Calculated properties

formula  symmetry  system  theory  remark  result  measured
Al2NAs  Pmn21, #31  -1% uniaxial strain along [100]  GGA-PBE  -  electronic DOS in a window of about ±0.2 eV centered on the Fermi energy 0.093 states/eV per atom  -
Mo3Ru6Ni  P3m1, #156  +1.5% uniaxial strain along [1-100]  GGA-PBE  -  electronic DOS in a window of about ±0.2 eV centered on the Fermi energy 1.058 states/eV per atom  -
Mn2SeTe  P3m1, #156  -  GGA-PBE  not the ground state; doubtful  electronic DOS in a window of about ±0.2 eV centered on the Fermi energy 0.282 states/eV per atom; spin polarization near EF -40.28 %  -
YNiC2  Amm2  -  RPBE  -  electronic DOS in a window of about ±0.2 eV centered on the Fermi energy 0.313 states/eV per atom; mean magnitude of the group velocity on the Fermi surface 3.557 10⁵ m/s  -
NbMoN2  P-3m1, #164  -  r²SCAN  -  electronic DOS in a window of about ±0.2 eV centered on the Fermi energy 0.377 states/eV per atom; mean magnitude of the group velocity on the Fermi surface 6.279 10⁵ m/s  -
PdNiGe2  Pmn21, #31  +1.5% biaxial strain in the (001) plane  GGA-PBEsol  -  electronic DOS in a window of about ±0.2 eV centered on the Fermi energy 0.295 states/eV per atom; elastic strain energy 3.597 meV/atom; average in-plane normal stress (+ tensile, − compressive) 2.689 GPa  -
GeSn2  P-3m1, #164  -  GGA-PBEsol  -  electronic DOS in a window of about ±0.2 eV centered on the Fermi energy 0.113 states/eV per atom  -
Ru3Cu4Al3  Pm, #6  at 2.5 GPa  r²SCAN  -  electronic DOS in a window of about ±0.2 eV centered on the Fermi energy 0.496 states/eV per atom  -
IrCoAl4  Cmmm, #65  -  r²SCAN  -  electronic DOS in a window of about ±0.2 eV centered on the Fermi energy 0.353 states/eV per atom  -
RuRhCo2  P3m1, #156  +1.5% biaxial strain in the (0001) plane, other dimensions held  PW91  -  electronic DOS in a window of about ±0.2 eV centered on the Fermi energy 1.089 states/eV per atom; mean magnitude of the group velocity on the Fermi surface 3.541 10⁵ m/s; spin polarization near EF -10.89 %; max. atomic spin moment ms 1.722 μ_B  -
Pd2B  I4/mcm, #140  on the lattice of Ni2B  GGA-PBE  -  electronic DOS in a window of about ±0.2 eV centered on the Fermi energy 0.330 states/eV per atom  -
TiReS4  P-6m2  -  GGA-PBE  -  electronic DOS in a window of about ±0.2 eV centered on the Fermi energy 0.712 states/eV per atom  -
CdCO  I212121, #24  +2% biaxial strain in the (001) plane  GGA-PBEsol  doubtful  electronic DOS in a window of about ±0.2 eV centered on the Fermi energy 0.071 states/eV per atom  -
AgInSn  F-43m, #216  -  GGA-PBE  -  electronic DOS in a window of about ±0.2 eV centered on the Fermi energy 0.306 states/eV per atom; mean magnitude of the group velocity on the Fermi surface 9.779 10⁵ m/s; c11 40.56 GPa; c12 41.79 GPa; c44 -1.70 GPa  -
Co (cobalt)  Fm-3m, #225  -  GGA-PBEsol  -  electronic DOS in a window of about ±0.2 eV centered on the Fermi energy 1.185 states/eV per atom; mean magnitude of the group velocity on the Fermi surface 3.698 10⁵ m/s; spin polarization near EF -73.37 %; max. atomic spin moment ms 1.694 μ_B  Co (cubic close-packed (fcc), nanocrystalline, Fm-3m): ordered moment = 1.8 μB (film, 21.6 nm, for Co, 300 K, SQUID magnetometry)
NbRuB  P-62m, #189  on the lattice of NbFeB  PW91  -  electronic DOS in a window of about ±0.2 eV centered on the Fermi energy 0.586 states/eV per atom  -
CsCl-type cobalt monosilicide  -  -  GGA-PBEsol  -  electronic DOS in a window of about ±0.2 eV centered on the Fermi energy 0.895 states/eV per atom; mean magnitude of the group velocity on the Fermi surface 2.546 10⁵ m/s; spin polarization near EF -52.33 %; max. atomic spin moment ms 0.476 μ_B; ΔE (vs. P213 phase) 204.5 meV/atom  -
rocksalt titanium nitride  -  -  r²SCAN+SOC  -  electronic DOS in a window of about ±0.2 eV centered on the Fermi energy 0.411 states/eV per atom; mean magnitude of the group velocity on the Fermi surface 7.233 10⁵ m/s  -
Ca2SnPBr3  P4/mmm, #123  +1.5% uniaxial strain along [100]  r²SCAN+rVV10  -  electronic DOS in a window of about ±0.2 eV centered on the Fermi energy 0.096 states/eV per atom; elastic strain energy 1.787 meV/atom; σ_uniaxial (tensile > 0) 1.288 GPa  -
CuSbSe2 (copper antimony diselenide)  Immm, #71  -  PBE+D3(BJ)  -  electronic DOS in a window of about ±0.2 eV centered on the Fermi energy 0.191 states/eV per atom; ΔE (vs. P4mm phase) 116.7 meV/atom  -
PdS2 (palladium disulfide)  P-3m1, #164  -  optB86b-vdW  -  electronic DOS in a window of about ±0.2 eV centered on the Fermi energy 0.328 states/eV per atom; mean magnitude of the group velocity on the Fermi surface 4.262 10⁵ m/s  -
L10 FeNi  -  -  rSCAN  -  electronic DOS in a window of about ±0.2 eV centered on the Fermi energy 0.600 states/eV per atom; mean magnitude of the group velocity on the Fermi surface 5.313 10⁵ m/s; spin polarization near EF -56.19 %; max. atomic spin moment ms 2.904 μ_B  Fe0.5Ni0.5 (alloy, Fm-3m): ordered moment = 2.6 μB (for Fe, neutron diffraction and magnetometry)
Ni  Fm-3m  -  WC  -  electronic DOS in a window of about ±0.2 eV centered on the Fermi energy 1.717 states/eV per atom; mean magnitude of the group velocity on the Fermi surface 2.778 10⁵ m/s; spin polarization near EF -79.17 %; max. atomic spin moment ms 0.637 μ_B  ordered moment = 0.6 μB (fcc, for Ni, 0 K, neutron diffraction)
ZrW2Mo  P2/m, #10  -  GGA-PBE  -  electronic DOS in a window of about ±0.2 eV centered on the Fermi energy 0.789 states/eV per atom; mean magnitude of the group velocity on the Fermi surface 4.908 10⁵ m/s; GH 78.51 GPa; Young's modulus (Voigt–Reuss–Hill average) 210.3 GPa; isotropic Poisson ratio (VRH) 0.340; polycrystalline P-wave velocity 4.898 km/s  -
Na4RuPtSb4  C2/m, #12  +0.75% uniaxial strain along [010]  BLYP  -  electronic DOS in a window of about ±0.2 eV centered on the Fermi energy 0.459 states/eV per atom  -
ZrGe (zirconium monogermanide)  Pnma, #62  -  WC  -  electronic DOS in a window of about ±0.2 eV centered on the Fermi energy 0.229 states/eV per atom  -
high-temperature hexagonal cesium copper trichloride  -  -  MS2  -  electronic DOS in a window of about ±0.2 eV centered on the Fermi energy 0.675 states/eV per atom; spin polarization near EF -100 %; max. atomic spin moment ms 0.615 μ_B  CsCuCl3 (P6122): ordered moment = 0.58 μB (for Cu, at 4.2 K, by neutron diffraction, on a single crystal)
MoSnTe4  P-6m2, #187  -  rev-vdW-DF2  -  electronic DOS in a window of about ±0.2 eV centered on the Fermi energy 0.379 states/eV per atom  -
IrNiCuAl  P4mm  -  GGA-PBE  -  electronic DOS in a window of about ±0.2 eV centered on the Fermi energy 0.663 states/eV per atom; mean magnitude of the group velocity on the Fermi surface 3.193 10⁵ m/s  -
Zn3As2 (zinc arsenide)  Pn-3m, #224  on the lattice of Zn3P2  LDA  -  electronic DOS in a window of about ±0.2 eV centered on the Fermi energy 0.162 states/eV per atom  -
SrZrNi4P4  C2/m, #12  -0.5% biaxial strain in the (100) plane  optB88-vdW  -  electronic DOS in a window of about ±0.2 eV centered on the Fermi energy 0.321 states/eV per atom  -
cubic perovskite BaNbO3  -  -3% biaxial strain in the (001) plane  AM05  -  electronic DOS in a window of about ±0.2 eV centered on the Fermi energy 0.230 states/eV per atom  -